{"compound": "GaAl3N4", "space_group": "P3m1", "system": "(11-20) surface, 7.8 Å film", "method": "revPBE", "calculated smallest valence-to-conduction band gap at the same k-point [eV]": 2.560, "lab value": "Al0.75Ga0.25N (alloy, wurtzite, P63mc): band gap 5.25 eV (film, 300 K, deep-UV photoluminescence)"}
{"compound": "(11-20)-oriented PbSi7 surface", "space_group": "R3m, rhombohedral", "system": "3.9 Å film", "method": "DFT (PBEsol)", "vacuum work function [eV]": 4.4}
{"compound": "(010)-oriented ordered Cd0.5Zn0.5Te surface", "space_group": "Cm, monoclinic", "system": "4.4 Å film", "method": "HSE06@PBE", "EA [eV]": 3.0}
{"compound": "HfTiNb2O8", "space_group": "C222", "method": "DFT (PBE)", "crystal density [g/cm^3]": 5.652, "⟨d_NN⟩ [Å]": 2.025, "lattice constant a [Å]": 5.602, "lattice constant b [Å]": 10.11, "unit-cell edge length c [Å]": 5.605, "Ti–neighbour distance averaged over the 6 closest atoms [Å]": 2.040}